compound  symmetry  case  theory  remark  result  experimental value
In2BAs3  I4/mmm  -  PET-MAD-S 1.6 (machine-learned potential)  -  formation energy from the elements 0.4 eV per atom  -
Mo3NP  Cmcm  -  PBEsol  -  DOS within ~0.2 eV of E_F 0.738 states/eV per atom  -
CdSbAs  P3m1  -  PBEsol  -  DOS within ~0.2 eV of E_F 0.372 states/eV per atom; Hill-averaged shear modulus G_H 23.62 GPa; polycrystalline Young's modulus (Hill) 61.93 GPa; single-crystal elastic constant C11 90.11 GPa; single-crystal elastic constant C12 29.27 GPa; single-crystal elastic constant C13 43.75 GPa  -
Zr4Ti4Ag3Au  I4mm  -  HSE06  -  volume 19 Å^3/atom  -
wurtzite indium(III) arsenide  P6_3mc  [0001] axis strained uniaxially by +3%  LDA  -  calculated energy band gap 0.0 eV  InAs (wurtzite, P63mc): band gap 0.44 eV (nanostructure, 300 K, polarized photocurrent spectroscopy)
Sn6InCu  R-3  [1-100] axis strained uniaxially by -3.6%  optB88-vdW  -  uniaxial stress (+ tensile, − compressive) 0.340 GPa  -
AlW6Nb  P4/mmm  -  LDA  -  DOS within ~0.2 eV of E_F 0.757 states/eV per atom  -
ZrCaN2  I-42d  -  RPA@r2SCAN  -  formation energy from the elements -1.4 eV per atom  -
Y4ZnPdAu2Al8  Cm  +3% uniaxial strain along [001]  r2SCAN  -  lattice parameter along the a axis 8.779 angstrom; unit-cell edge length b 13.50 angstrom; lattice parameter c 5.747 angstrom; density ρ 6.084 g/cm³; ⟨d_NN⟩ 2.720 angstrom; shortest Zn nearest-neighbour distance 2.704 angstrom  -
YNi7Al4  Pm  -  r2SCAN  -  calculated energy band gap 0.0 eV  -
ordered Sc3Mg0.5Zn0.5N  R32  -  LDA  doubtful: it includes the strain energy of another functional's geometry  formation energy from the elements -1.0 eV per atom  -
TiCsSe2  C2/c  -  PBEsol+SOC  -  maximum site-projected spin moment 0.820 Bohr magnetons; maximum on-site orbital magnetic moment (absolute value) 0.008 Bohr magnetons  -
Cu6AlSn  P-6m2  -  GAM  -  calculated energy band gap 0.0 eV  -
Mg2SbN3  C2/c  -  PBEsol  -  formation energy from the elements -0.4 eV per atom  -
OI2  I4_1/amd  at 0.5 GPa  TM  -  DOS within ~0.4 eV of E_F 0.607 states/eV per atom  -
SnIn2Se  Pmn2_1  -  r2SCAN  -  energy difference ΔE with respect to the I-42d ordered configuration 26.91 meV/atom  -
V5Cu  P4/mmm  -  BEEF-vdW  without LO-TO splitting  highest phonon wavenumber at q = 0 (without LO–TO splitting) 278 cm-1  -
LuCo  R-3m  -  r2SCAN  -  density ρ 10.31 g/cm³; ⟨d_NN⟩ 2.750 angstrom; lattice parameter along the a axis 3.323 angstrom; lattice parameter c 11.82 angstrom; minimum pair distance r_min around Co sites 2.750 angstrom  -
Ni3Pt2Co3  R3m  -  EAM (force field)  -  lowest zone-center optical phonon frequency (negative if imaginary) 34.10 cm-1  -
CaGa2S4 (calcium thiogallate)  I4/m  -  PET-MAD-S 1.6 (machine-learned potential)  without LO-TO splitting  highest phonon wavenumber at q = 0 (without LO–TO splitting) 396 cm-1  -
ordered CdS0.4Se0.4Te0.2  P-1  -  PBEsol  -  calculated energy band gap 0.0 eV  -
WRu5Al4  P4/mmm  -  PBEsol  -  DOS within ~0.2 eV of E_F 0.733 states/eV per atom  -
AgCu4NiSn2  Pmm2  -3% uniaxial strain along [010], other dimensions held  PBEsol  -  DOS within ~0.2 eV of E_F 0.330 states/eV per atom; total energy per atom referenced to zero strain 8.424 meV/atom; uniaxial stress (+ tensile, − compressive) -6.454 GPa  -
SrMg2Co4Si4  I-42m  at 5 GPa  TM  -  DOS within ~0.4 eV of E_F 0.506 states/eV per atom  -